First-principles data

SSeTi, 2D sheet | DFT-r2SCAN | density of states within about 0.4 eV of the Fermi level: 0.160 states/eV per atom
CdPbSeTe (R3m), (11-20)-oriented surface, 8.7 Å film | HSE06@PBE | ionization energy: 5.49 eV
γ′-Co3Ta, (111)-oriented surface, 6.2 Å film | DFT-PBEsol | density of states within about 0.2 eV of the Fermi level: 1.688 states/eV per atom
As2Ga2In2PSb (Pm) | DFT-PBE | formation energy: -0.23 eV/atom
tantalum ditelluride (P63mc), 2D sheet, 2 layers | PBE+D3(BJ) | work function: 4.96 eV
potassium palladium(II) chloride (P4/mmm), neutral vacant Cl site, under +0.75% of biaxial strain in the (001) plane, 28-atom cell | HSEsol (remark: doubtful) | theoretical widest gap near the Fermi level: 1.845 eV; vs measured: undoped K2PdCl4 (P4/mmm): optical gap 1.83 eV (single crystal, 8 K, optical absorption)
vanadium(III) oxide chloride (Pmmn), substitutional Co on the vanadium site, 25% Co | DFT (LDA) | density of states within about 0.4 eV of the Fermi level: 0.814 states/eV per atom | spin polarisation near the Fermi level: 34.53 % | net spin moment of the cell: 7.283 μB | largest spin moment on one atom: 2.147 μB
In2GaAsSb2 (P3m1) | DFT-PBEsol | volume: 30.5 Å³/atom
BaSn5 (P6/mmm), substitutional Ge on the Sn site (4-fold site), 3.33% Ge | DFT-PBEsol | density of states within about 0.4 eV of the Fermi level: 0.447 states/eV per atom
ZnSnN2 (P-6m2) | DFT (LDA) | formation energy: -0.11 eV/atom
germanium phosphide (C2/m), 2D sheet, 3 layers | PBE+D3(BJ) | theoretical smallest direct gap: 0.799 eV; vs measured: bulk GeP (C2/m): band gap 0.9 eV
BaF4Sr (R-3m) | PET-MAD-S 1.6 (machine-learned potential) (remark: without LO-TO splitting) | highest zone-center phonon frequency: 305 cm-1
3R-molybdenum(IV) sulfide (R3m), 2D sheet, 1 layer | RPBE | theoretical band gap: 1.78 eV
antimony triiodide, 2D sheet | DFT-PBEsol | formation energy: -0.55 eV/atom
cubic perovskite potassium nickel trifluoride, substitutional O on the F site, 16.7% O | DFT-r2SCAN (remark: not the ground state) | theoretical widest gap near the Fermi level: 0.647 eV | theoretical gap between filled and empty levels: 0.000 eV; vs measured: undoped KNiF3 (cubic perovskite, Pm-3m): band gap 6.2 eV (approximate value)
iron diantimonide (Pnnm), (001)-oriented surface, 6.2 Å film | PW91 (remark: doubtful) | work function: 4.09 eV
HfCoNiSi2 (C2/m), (010) surface, 5.5 Å film | DFT-r2SCAN | density of states within about 0.2 eV of the Fermi level: 0.898 states/eV per atom
HfO4Sn (Cmmm), (100)-oriented surface, 10.2 Å film | DFT-r2SCAN | electron affinity: 5.87 eV
Pb4SeSnTe4 (Imm2), (100)-oriented surface, 6.9 Å film | DFT-PBE | surface energy: 0.38 J/m2
InSb3Se3Te3 (Cm), 2D sheet, 1 layer | PBE+D3(BJ) | cleavage energy: 0.44 J/m2
zinc-blende BP (F-43m), (110) surface, 6.4 Å film | DFT (LDA) | mean distance to the nearest neighbour: 1.892 Å | distance between the film's outermost nuclei: 5.026 Å | shortest distance between two atoms: 1.871 Å
MgP2S6Sn (C2), 2D sheet, 1 layer | r2SCAN+rVV10 | formation energy: -0.64 eV/atom
AlRu3 (Immm), (010)-oriented surface, 4.3 Å film | optB88-vdW | work function: 4.95 eV
Br6MgPbSn (P312) | DFT-r2SCAN | highest zone-centre vibration of the computed cell: 190.8 cm⁻¹ | energy of mixing from MgSn2Br6 and MgPb2Br6 in the P-31m structure: 0.102 meV/atom
CoFe2Ni2 (I4mm), (110)-oriented surface, 5.2 Å film | DFT-PBEsol | work function: 4.80 eV
MgSe2Zn, (11-20)-oriented film, about 10 Å thick, with Te for the outermost Se | HSE06@PBE | ionization energy: 6.31 eV
AsCd2PSe6, neutral antisite Se on the Cd sublattice (site 2 of 2) in a sheet, 30-atom cell, from the pure elements | PET-OMat-S (machine-learned potential) | formation energy: 2.31 eV
gamma-TiAl (P4/mmm), (101) surface, 11.5 Å film | DFT-PBEsol | surface energy: 1.89 J/m2
magnesium germanium nitride (P3m1), neutral vacant Mg site, 36-atom cell, from the pure elements | PBE+D3(BJ) (remark: doubtful: it includes the strain energy of another functional's geometry) | formation energy: 6.17 eV
Al2InN4Sc (P2/m), neutral antisite In on the Al sublattice (site 1 of 2), 32-atom cell | HSEsol | theoretical widest gap near the Fermi level: 2.874 eV | theoretical gap between filled and empty levels: 2.874 eV
Ga4Se3Te (P3m1), substitutional Zn on the Ga site (site 2 of 4), 1 in 16 | DFT (LDA) (remark: doubtful: it includes the strain energy of another functional's geometry) | substitution energy: 0.49 eV
InN2Sc (R-3m) | PBE0 | theoretical widest gap near the Fermi level: 2.858 eV | theoretical gap between filled and empty levels: 2.858 eV